Calculated properties

Compound & Symmetry & Case & Functional & Remark & Result & experimental value \\
\hline
CaBiAsO6 & P312 & -1% biaxial strain in the (11-20) plane & GGA-PBEsol & - & volume 13 Å³/atom & - \\
geikielite (magnesium titanate) & - & -3% strain applied along the [0001] axis & HSE06+BSE & - & binding energy of the lowest direct exciton 0.921 eV; energy of the lowest bright exciton 4.370 eV; refractive index at 589 nm with excitons 2.254 & unstrained MgTiO3 (geikielite (hexagonal), R-3): refractive index 2.19 (mean index) \\
tetragonal Pd2Ti3Zn & No. 99 & - & LDA & - & density of states within about 0.2 eV of the Fermi level 0.931 states/eV per atom; spin polarisation near the Fermi level -5.05 %; largest spin moment on one atom 0.228 μB & - \\
tetragonal ordered AgCl0.75Br0.25 & No. 121 & - & GGA-PBEsol & - & volume 26 Å³/atom & - \\
rock-salt chromium monocarbide & - & ε_biax = -0.8% in the (110) plane & HSE06 & - & volume 9 Å³/atom & - \\
tetragonal AuC2K & No. 131 & ε_biax = -1.2% in the (001) plane & GGA-PBEsol & without LO-TO splitting & highest zone-center phonon frequency 2056 cm-1 & unstrained AuC2K (P4/mmm): highest zone-centre phonon 1997 cm⁻¹ (powder, Raman) \\
orthorhombic InSc2Zr & No. 47 & - & r²SCAN & - & formation energy -0.3 eV/atom & - \\
cubic GaNb6Rh & No. 200 & - & SOGGA & - & volume 17 Å³/atom & - \\